TiMoRu2N2 in No. 99 was studied in WC, where its density of states within about 0.2 eV of the Fermi level equals 0.771 states/eV per atom. HfZrTiN3 in No. 156 was studied in r2SCAN meta-GGA, where its density of states within about 0.2 eV of the Fermi level equals 0.327 states/eV per atom. InAl2Sb3 in P3m1 was studied in rVV10 (remark: doubtful), where its density of states within about 0.2 eV of the Fermi level equals 0.518 states/eV per atom. Within TPSS, Ru5Rh in No. 187 is found to have a density of states within about 0.2 eV of the Fermi level of 0.880 states/eV per atom. Within DFT-LDA, Ga2TeS in No. 166 ((10-10)-plane biaxial strain: -0.5%) is found to have a density of states within about 0.2 eV of the Fermi level of 0.429 states/eV per atom, a mean Fermi velocity of 8.339 10⁵ m/s, an energy relative to the unstrained cell of 0.294 meV/atom and a mean in-plane stress, positive in tension of -0.500 GPa. Within GGA-PBEsol, HfVO4 in No. 123 (under 3 GPa pressure) is found to have a density of states within about 0.2 eV of the Fermi level of 0.353 states/eV per atom, a spin polarisation near the Fermi level of 100 % and a largest spin moment on one atom of 1.074 μB. Ag3Cu3Sn2 in No. 6 ((001)-plane biaxial strain: -0.75%) was studied in GGA-PBEsol, where its density of states within about 0.2 eV of the Fermi level equals 0.231 states/eV per atom, its energy relative to the unstrained cell equals 0.464 meV/atom and its mean in-plane stress, positive in tension equals -0.658 GPa. B2 iron monoaluminide was studied in LAK, where its density of states within about 0.2 eV of the Fermi level equals 1.223 states/eV per atom, its spin polarisation near the Fermi level equals -82.78 % and its largest spin moment on one atom equals 2.688 μB. Measurements on it find an ordered moment of 0 μB (for Fe). Within GGA-PBE, TiMoIr3Co3 in P-4m2 is found to have a density of states within about 0.2 eV of the Fermi level of 0.701 states/eV per atom. RuMnPtNi in Pmmm was studied in vdW-DF-cx, where its density of states within about 0.2 eV of the Fermi level equals 1.119 states/eV per atom, its mean Fermi velocity equals 3.035 10⁵ m/s, its spin polarisation near the Fermi level equals 31.81 % and its largest spin moment on one atom equals 2.751 μB. NbN in Fm-3m was studied in GGA-PBEsol, where its density of states within about 0.2 eV of the Fermi level equals 0.479 states/eV per atom, its mean Fermi velocity equals 8.445 10⁵ m/s and its energy relative to the wurtzite structure equals -284.6 meV/atom. Within LDA (VWN), TaAl in No. 187 is found to have a density of states within about 0.2 eV of the Fermi level of 0.512 states/eV per atom and a mean Fermi velocity of 5.715 10⁵ m/s. TiWSi4 in No. 22 was studied in r2SCAN meta-GGA, where its density of states within about 0.2 eV of the Fermi level equals 0.288 states/eV per atom. Within PW91+SOC, Sn2PbSi in P3m1 (on the lattice of Sn2GeSi) is found to have a density of states within about 0.2 eV of the Fermi level of 0.227 states/eV per atom and a mean Fermi velocity of 4.161 10⁵ m/s. Within WC, NbSiC2 in P63mc is found to have a density of states within about 0.2 eV of the Fermi level of 0.431 states/eV per atom. Within revPBE, TiWAl2 in No. 47 is found to have a density of states within about 0.2 eV of the Fermi level of 0.512 states/eV per atom and a mean Fermi velocity of 4.158 10⁵ m/s. Within GGA-PBEsol, Fe2Co3Ag3 in No. 99 (+1.5% uniaxial strain parallel to [001]) is found to have a density of states within about 0.2 eV of the Fermi level of 0.785 states/eV per atom and a largest spin moment on one atom of 2.828 μB. Within GGA-PBE, InCu in Pm-3m is found to have a density of states within about 0.2 eV of the Fermi level of 0.401 states/eV per atom and a mean Fermi velocity of 10.79 10⁵ m/s. LiMg2Ge in No. 225 was studied in GGA-PBE, where its density of states within about 0.2 eV of the Fermi level equals 0.488 states/eV per atom, its mean Fermi velocity equals 7.788 10⁵ m/s, its Drude plasma energy (mean over directions) equals 6.605 eV and its resistivity times mean free path, ρλ (mean over directions) equals 9.104 10⁻¹⁶ Ω m². WPbS2Se2 in No. 156 was studied in r²SCAN+rVV10, where its density of states within about 0.2 eV of the Fermi level equals 0.551 states/eV per atom. ZrTaC2 in No. 123 was studied in r2SCAN meta-GGA, where its density of states within about 0.2 eV of the Fermi level equals 0.269 states/eV per atom and its mean Fermi velocity equals 7.949 10⁵ m/s. Within GGA-PBEsol, CdSnO2Se in P4/mmm is found to have a density of states within about 0.2 eV of the Fermi level of 0.209 states/eV per atom. CrTaS4 in No. 187 was studied in GGA-PBE (remark: doubtful: a missing or small moment may come from starting with too little spin, or none), where its density of states within about 0.2 eV of the Fermi level equals 0.426 states/eV per atom. Within GGA-PBEsol, Co2Ni2GeSi3 in Pm (+2% uniaxial strain along [001]) is found to have a density of states within about 0.2 eV of the Fermi level of 0.349 states/eV per atom, an energy relative to the unstrained cell of 2.467 meV/atom and a uniaxial stress, positive in tension of 3.274 GPa.